| compound | symmetry | system | experimental value | method | remark | result |
|---|---|---|---|---|---|---|
| Na₆MgCl₈ | Fm3̄m | - | - | r²SCAN | - | bulk modulus 24 GPa |
| ScZrN₂ | P4/mmm | - | - | r²SCAN | - | mass density 5.83 g/cm³; energy above the convex hull of competing phases -7 meV/atom; cohesive energy of the solid 6.92 eV atom⁻¹; electronic DOS g(E_F) 0.21 per eV per atom |
| Li8Mg4Hg3ZnP8 | P-4 | - | - | r²SCAN | - | cell volume per atom 18.0 Å³/atom |
| (C₂H₆)(CH₄)(HCl)₂(PBrF₂) | P1 | (112) slab | - | r2SCAN+rVV10 | perhaps lowered by a distortion | γ_surf 0.09 J m⁻² |
| NaSn | Cmcm | - | - | rev-vdW-DF2 | - | mass density 4.24 g/cm³; electronic DOS g(E_F) 0.333 per eV per atom |
| SrThAs2 | Fd-3m | - | - | r2SCAN+rVV10 | - | mass density 6.65 g/cm³; energy above the convex hull of competing phases -88 meV/atom; cohesive energy of the solid 5.20 eV atom⁻¹ |
| TiNiP | Pnma | - | - | r²SCAN | - | shear modulus 106 GPa; elastic modulus (E) 271 GPa |
| NiBe₃ | Fm3̄m | spin-orbit: if heavy | - | r2SCAN with the coupling to phonons | - | γ (r2SCAN, with SOC correction if any) 4.04 mJ/(mol K²) |
| Cd₂GaAsS₂ | Cmc2₁ | - | - | HSE06 | - | theoretical VBM–CBM gap 1.58 eV |
| Sc3AlN | Pm-3m | spin-orbit: if heavy | - | r²SCAN | - | r2SCAN electron-phonon resistivity at 300 K in the lowest-resistivity direction, including any SOC correction 22.53 uOhm cm; ρ_max/ρ_min over directions (r2SCAN, SOC-corrected where applicable) 1.00; Ziman resistivity ρ_e-ph at T = 77 K 1.73 uOhm cm; phonon-limited TCR at 300 K (r2SCAN, including any SOC correction) 0.418 % per K; electron Drude lifetime τ_D at T = 300 K from r2SCAN, with spin–orbit correction if any 22.6 fs; unscreened plasma frequency (r2SCAN, spin-orbit corrected where applicable) 3.10 eV |
| Lu7BiMo4O24 | C2 | - | - | Boltzmann equation in r2SCAN+U | - | relative contribution of phonon coherences to the lattice thermal conductivity at 300 K (BTE, r2SCAN+U) 29.80 %; r2SCAN+U Boltzmann-transport phonon thermal conductivity anisotropy factor (highest/lowest direction) at T = 300 K 1.38; smallest principal value of the lattice thermal conductivity tensor at 300 K from the Boltzmann transport equation with r²SCAN+U 1.87 W/(m K); mean relative phonon linewidth at 300 K (r2SCAN+U) 3.1 %; average κ_lat (r2SCAN+U, 300 K) 2.10 W/(m K) |
| SbAs | Pnma | - | SbAs (R-3m): volume = 25.35 Å³/atom (diffraction) | r²SCAN | - | cell volume per atom 28.6 Å³/atom |
| Y₂Sc₂Te₃Se₂S₂ | P2/m | - | - | Boltzmann equation in r2SCAN | - | Wigner coherence term as a fraction of the total lattice thermal conductivity at 300 K (r2SCAN, Boltzmann transport) 4.75 %; ratio of κ_L in the most conductive direction to that in the least conductive at 300 K (Boltzmann transport, r²SCAN) 3.67; smallest eigenvalue of the κ_L tensor at 300 K (r2SCAN-BTE) 1.00 W/(m K); mean relative phonon linewidth at 300 K (BTE, r2SCAN) 2.37 %; r2SCAN BTE lattice thermal conductivity at 300 K, averaged over x, y and z 2.64 W/(m K) |
| MgInGaTe2Se2 | R3m | wavelength: 430, thickness: 400, diameter: 20, bias: 0.8, gap: G0W0, bands: semilocal | - | G0W0 from r2SCAN, with r2SCAN's spin-orbit correction | - | theoretical bandgap of the photodiode absorber 2.06 eV |
| delafossite cuprous chromite | - | temperature: 300 | - | r2SCAN+U | - | 4-phonon to total scattering rate ratio τ_4ph⁻¹/τ_tot⁻¹ for heat-carrying modes (phonon BTE, r2SCAN+U, 300 K) 16.0 %; mean free path at which the normalized cumulative κ_ph reaches 0.5 at 300 K in r²SCAN+U BTE calculations 119.8 nm |
| MnPtO₄ | P2/c | gap: own, wavelength: 589, thickness: 500 | - | r2SCAN+U with independent particles and r2SCAN+U's gap | - | spread in the absorption edge across light polarizations 0.23 eV; optical absorption coefficient α at 589 nm 19.74 per μm; theoretical maximum solar cell efficiency for a film 500 nm thick 14.0 %; independent-particle electronic dielectric constant 10.97 |
| KBaPbTaO₆ | F4̄3m | - | - | HSE06 | - | formation energy from the elements -2.22 eV atom⁻¹ |
| Hg₂SiSe₄ | I4̄2m | carriers: holes, per-atom: 0.1 | - | r²SCAN | - | ω_log (r2SCAN, 0.1 holes/atom) 5.4 meV |
| Lu₄Zr₃O₁₂ | P1̄ | - | - | r²SCAN | - | bulk modulus 176 GPa |
| melilite-type Y₂Be₂SiO₇ | - | - | volume = 10.50 Å³/atom (diffraction) | r²SCAN | - | cell volume per atom 10.5 Å³/atom |
| YMg₉ | R3̄m | - | - | r²SCAN | - | net spin moment 0.00 μB/atom |
| SrSn₃S₄ | R3 | - | - | r2SCANh | - | static dielectric constant 16.0 |
| GaAlTe2 | P63mc | carriers: electrons | - | PBEsol, with HSE06's band energies | - | acoustic-phonon resistivity share ρ_ac/ρ for electrons (nearest 5%) 25 %; conduction-band density-of-states mass from the HSE06 band structure 0.77 mₑ; electron valley factor 3.3 |
| ScSbO4 | P21/c | - | - | DD-r2SCANH with spin-orbit coupling | - | offset of the lowest direct gap above the band gap computed with DD-r²SCANH 0.00 eV |
| InGaS₂ | R3m | - | - | r²SCAN | - | cell volume per atom 24.9 Å³/atom |
| ReTcB₄ | Pmma | - | - | Ziman's formula (on r2SCAN's electron-phonon coupling, with PBEsol's spin-orbit correction) | - | phonon-limited TCR at 300 K (r2SCAN, including any SOC correction) 0.468 % per K |
| TiO | P63/mmc | - | - | r2SCAN+U | - | theoretical VBM–CBM gap 0.43 eV |
| CaHf2Sn4 | I4/mmm | - | - | r²SCAN | - | shear modulus 22 GPa; elastic modulus (E) 59 GPa |
| CaNiO₂ | R3̄m | - | - | HSE06 | - | theoretical VBM–CBM gap 5.15 eV |
| Pd2HfS6 | P-3m1 | - | - | r2SCAN+rVV10 | - | lightest principal electron mass 0.46 mₑ; heaviest principal electron mass 3.48 mₑ; CB to CB+1 separation ΔE at the CBM k-point 0.62 eV; smallest splitting between the lowest and next conduction bands near the conduction band minimum 0.37 eV; energy of the lowest opposite-spin conduction state above the conduction band minimum 0.00 eV; minimum eigenvalue of the hole effective-mass tensor 1.30 mₑ |
| stannite-type Cu₂HgSiTe₄ | - | - | - | r2SCAN+rVV10 | - | cell volume per atom 27.5 Å³/atom |
| AgScS₂ | Pnma | - | - | r2SCANh, of the electrons alone, at long wavelengths | - | birefringence δ 0.101; refractive index n 2.690 |